Simulation summary

At the r2SCAN level, D8m Mo₅Si₃ shows a V/N of 14.2 A^3/atom. Measurements on it find a volume of 14.17 Å³/atom (diffraction).
At the r2SCAN+rVV10 level, C12H13F3N2O4 (P21) shows an average Bader volume per C atom of 8.6 Å3, an average Bader volume per H atom of 5.2 Å3, an average Bader volume per O atom of 16.0 Å3, an average Bader volume per N atom of 12.8 Å3 and an average Bader volume per F atom of 15.1 Å3.
At the r2SCAN shifted to the HSE06 gap level, α-Na2PtO3 (C2/c) shows a refractive index at 589 nm normal to the ab plane of 2.11, a refractive index for 589 nm light polarised parallel to the a-axis of 2.34 and a RI at 589 nm (along b) of 2.35.
At the r2SCAN level, CaAgAs (P4/nmm, #129) shows an in-plane (ab) electron effective mass of 0.056 m_e and an electron effective mass me* along the c direction of 0.16 m_e.
At the r2SCAN level, KLi4TlBi2 (P4/mmm) shows an electron DOS effective mass of 0.27 m_e, an effective density of states in the conduction band at 300 K of 3.6e+18 cm⁻³, an energy separation to the next conduction band of 0.20 eV, a mh* of 0.11 m_e, a hole DOS mass mdh of 0.44 m_e and a 300 K effective density of valence-band states NV of 7.4e+18 cm⁻³.
According to r2SCAN, YV₆Sn₂Ge₄ (P6/mmm, #191) has a tin 5p occupation number per atom of 2.7, a centre of gravity of the occupied Sn 5p states with respect to the Fermi energy of -3.50 eV, a germanium 4s occupation number per atom of 1.4, a centre of gravity of the occupied Ge 4s states with respect to the Fermi energy of -8.87 eV, a germanium 4p occupation number per atom of 3.0 and a centre of gravity of the occupied Ge 4p states with respect to the Fermi energy of -3.00 eV.
According to r2SCAN, SrV2O6 (P-31m) has a ΔEf of -2.74 eV/atom.
According to r2SCAN+rVV10, Na2PbTeSe (Cmcm) has a main component Vzz of the EFG tensor at Te of 26.0 ×10²¹ V/m², a tellurium electric field gradient (EFG) asymmetry parameter of 0.48, a main component Vzz of the EFG tensor at Se of -13.0 ×10²¹ V/m² and a selenium electric field gradient (EFG) asymmetry parameter of 0.52.
According to r2SCAN, Na₃NpS₄ (P2/c, #13) has a c-axis hole effective mass of 2.6 m_e and a hole mass along the b-axis of 4.5 m_e.
According to r2SCAN, Mg₂PtCu (Pmmm, #47) has a main component Vzz of the EFG tensor at Mg of 0.22 ×10²¹ V/m², a magnesium electric field gradient (EFG) asymmetry parameter of 0.67, a Mg NQCC (absolute value) of 1.04 MHz, a max. NQR freq. (Mg) of 0.291 MHz, a main component Vzz of the EFG tensor at Cu of -1.37 ×10²¹ V/m² and a copper electric field gradient (EFG) asymmetry parameter of 0.14.
According to r2SCAN+U, NaEuCu2F8 (I422) has an average Bader volume per Na atom of 8.0 Å3, an average Bader volume per Eu atom of 14.1 Å3, an average Bader volume per Cu atom of 10.1 Å3 and an average Bader volume per F atom of 13.5 Å3.
According to r2SCAN, MgTiPdIn (P4mm, #99) has an average Bader volume per Mg atom of 6.4 Å3, an average Bader volume per Ti atom of 12.1 Å3, an average Bader volume per Pd atom of 25.6 Å3 and an average Bader volume per In atom of 28.6 Å3.